DFT results

crystal; symmetry; system; method; remark; result; lab value
r-BN; -; nanosheet, 1-layer; r²SCAN+rVV10; -; ΔHf -1.35 eV per atom; -
β-ZrNCl; -; nanosheet, 2L; PBE+D3(BJ); -; conduction-band effective mass 0.57 m0; -
(001)-oriented YNbO4 surface; P2/c, No. 13; film thickness 10.6 Å; DFT-PBE; -; computed min. direct gap 3.516 eV; bulk YNbO4 (C2/c): band gap = 4.4 eV (transmittance)
CaInSb; R3m, No. 160; -; SCAN; doubtful; density of states N(E) averaged over approximately EF ± 0.4 eV 0.124 states/eV per atom; -
(001)-oriented rock-salt MnO surface; Fm-3m, No. 225; film thickness 13.3 Å; DFT-PBE; not the ground state; "spin polarisation near the Fermi level 38.85 %; largest atomic spin magnetic moment 4.405 μ_B"; -
Si2CGe; R3m, No. 160; neutral antisite Si on the Ge sublattice (site 1 of 2), 32-atom supercell, elemental reference states; rSCAN; doubtful: it includes the strain energy of another functional's geometry; E_f -0.35 eV; -
AlBN2; -; (11-20)-cut slab, slab thickness of about 7 Å, indexed in the ordered cell, Al atoms nearest the surface replaced with Sc; DFT-PBEsol; -; valence band maximum below the vacuum level 3.32 eV; -
ScTaPt2; Amm2, No. 38; -; DFT-PBE; -; "density of states N(E) averaged over approximately EF ± 0.2 eV 0.619 states/eV per atom; mean Fermi velocity ⟨vF⟩ 3.342 10⁵ m/s"; -
Fe3CoNi8; Pmmm, No. 47; -; PW91; -; "density of states N(E) averaged over approximately EF ± 0.4 eV 0.826 states/eV per atom; spin polarisation near the Fermi level -55.22 %; largest atomic spin magnetic moment 2.903 μ_B"; -
ordered YAl0.5In0.5N2; R3m, No. 160; neutral interstitial Y, 32-atom supercell, elemental reference states; PET-OMAD-S (machine-learned potential); -; E_f 3.13 eV; -
NaAuF4; I4/mcm, No. 140; neutral interstitial F, 24-site supercell; DFT-PBE; -; "computed widest DOS gap near the Fermi level EF 1.841 eV; computed E_gap (HOMO-LUMO) 0.029 eV"; -
(100)-oriented alpha-cristobalite SiO2 surface; P41212, No. 92; film thickness 10.2 Å; DFT-PBE; -; computed min. direct gap 2.261 eV; bulk SiO2 (P42/mnm): optical gap = 8.75 eV (single crystal, 290 K, optical absorption threshold)
SnGeSi2O8; Pm; -; MACE-MPA-0 (machine-learned potential); -; average volume per atom 9.5 Å3/atom; -
L12 Pd3Fe; Pm-3m, No. 221; -; DFT-PBE; -; "density of states N(E) averaged over approximately EF ± 0.4 eV 1.035 states/eV per atom; spin polarisation near the Fermi level -46.88 %; largest atomic spin magnetic moment 3.293 μ_B"; ordered moment = 3.1 μB (ordered, for Fe)
(001)-oriented CuAl4 surface; C2/m, No. 12; film thickness 11.9 Å; DFT (r2SCAN); doubtful: it includes the strain energy of another functional's geometry; surface formation energy 1.05 J m-2; -
Pb3GeSn2; P3m1; -; PBE+SOC; -; density of states N(E) averaged over approximately EF ± 0.4 eV 0.186 states/eV per atom; -
Se2S; C2, No. 5; -; PET-MAD-S 1.6+D3(BJ) (machine-learned potential); doubtful: it relaxed to a cell whose proportions differ from the given one's by over 8%; average volume per atom 27.1 Å3/atom; -
Co; -; (0001) film, about 12 Å thick, with Ir for the outermost Co; DFT-PBEsol; -; vacuum work function 5.48 eV; -
ordered Ge0.1Si0.9; R3m, No. 160; Al atom occupying a Si lattice site (site 9 of 9), on 1 of 36 sublattice sites; DFT (r2SCAN); doubtful: it includes the strain energy of another functional's geometry; substitutional energy 0.99 eV; -
wurtzite GaN; P63mc, No. 186; neutral interstitial N, 36-site supercell; PBE+D3; -; "net spin magnetization integrated over the cell 1 μ_B; largest atomic spin magnetic moment 0.557 μ_B"; -
GeSb2Se4; R3m, No. 160; Bi atom occupying a Se lattice site (next to 3 Ge), on 1 of 16 sublattice sites; DFT (LDA); -; substitutional energy 0.93 eV; -
Ag9Ga2Sn; P-3, No. 147; neutral interstitial O, 36-site supercell; DFT (r2SCAN); -; density of states N(E) averaged over approximately EF ± 0.4 eV 0.289 states/eV per atom; -
(11-20)-oriented ordered ZnSe0.5S0.5 surface; P3m1, No. 156; film thickness 5.8 Å; DFT-PBE; -; EA 2.98 eV; -
(100)-oriented Ti5C2N3 surface; C2/m, No. 12; film thickness 13.1 Å; DFT-PBE; -; vacuum work function 4.17 eV; -
CoNi4Si10; Immm, No. 71; -; DFT-PBE; -; density of states N(E) averaged over approximately EF ± 0.4 eV 0.229 states/eV per atom; -
(101)-oriented YB2C2 surface; P4/mbm, No. 127; film thickness 10.2 Å; DFT-PBEsol; -; density of states N(E) averaged over approximately EF ± 0.2 eV 0.211 states/eV per atom; -
Mg2TiGeO6; R3, No. 146; -; DFT (LDA); doubtful; directional harmonic mean hole mass ⟨1/mh*⟩⁻¹ 3.935 m0; -
(100)-oriented ordered MgSn0.5Si0.5N2 surface; I-4, No. 82; film thickness 7.1 Å; DFT-PBE; -; vacuum work function 5.40 eV; -
ordered In0.5Ga0.5As; P3m1, No. 156; neutral antisite Ga on the In sublattice, 36-atom supercell, elemental reference states; MACE-MPA-0 (machine-learned potential); -; E_f -0.23 eV; -
(100)-oriented Ca6AuMg surface; C2/m, No. 12; film thickness 5.9 Å; SevenNet-l3i5 (machine-learned potential); -; surface formation energy 0.33 J m-2; -
Ag3Bi; Pm-3m, No. 221; Pb atom occupying a Bi lattice site, on 1 of 8 sublattice sites; DFT (LDA); -; substitutional energy -0.03 eV; -
MgZn3O4; Pm-3m; -; rigid-ion Morse (force field); -; incompressibility 184 GPa; -